- K<sub>2</sub>Zn(CO<sub>3</sub>)<sub>2</sub> (R-3m, rhombohedral): r2SCAN+rVV10 crystal density 3.38 g/cm^3, formation energy ΔE<sub>cp</sub> relative to the most competing phases 9 meV per atom, cohesive energy (E<sub>coh</sub>) 5.07 eV atom⁻¹
- NaH2PO4 (Fdd2): HSE06 hybrid DFT net magnetization 0.00 μ_B/atom
- V<sub>5</sub>SiB<sub>2</sub> T2 phase: r2SCAN meta-GGA crystal density 5.71 g/cm^3, formation energy ΔE<sub>cp</sub> relative to the most competing phases -41 meV per atom, cohesive energy (E<sub>coh</sub>) 5.81 eV atom⁻¹, DOS(E<sub>F</sub>) 0.42 per eV per atom
- Li<sub>2</sub>AuBi (Cmcm, orthorhombic): r2SCAN meta-GGA B<sub>0</sub> 33 GPa
- YMg<sub>2</sub>Co<sub>2</sub> (Cmcm, orthorhombic): r2SCAN meta-GGA calculated electronic band gap 0.00 eV
- KCu<sub>3</sub>S<sub>2</sub> (R-3m, rhombohedral): DFT (PBE) E<sub>form</sub> -0.51 eV atom⁻¹
- Tl<sub>2</sub>LuF<sub>5</sub> (Cmcm, orthorhombic): HSE06 hybrid DFT calculated minimum direct band gap 4.78 eV
- Li(NH<sub>3</sub>)Br (P2<sub>1</sub>, monoclinic): HSE06 hybrid DFT calculated electronic band gap 5.77 eV
- TlBF<sub>4</sub> (I4<sub>1</sub>/amd, tetragonal): DFT (PBE) net magnetization 0.00 μ_B/atom
- BiInTe<sub>3</sub> (P3m1, trigonal): r2SCAN+rVV10 volume per atom 36.4 Å^3/atom
- NiTeSe (P-3m1, trigonal): derived from a Pourbaix diagram (r2SCAN, with tabulated energies of ions and oxides) maximum aqueous decomposition free energy per nickel atom between −0.2 and 0.2 V at pH 0 0.56 eV
- K2S2O8 (P-1): r2SCAN meta-GGA crystal density 2.47 g/cm^3, formation energy ΔE<sub>cp</sub> relative to the most competing phases 77 meV per atom, cohesive energy (E<sub>coh</sub>) 4.11 eV atom⁻¹ [measured: density = 2.477 g/cm³ (293 K)]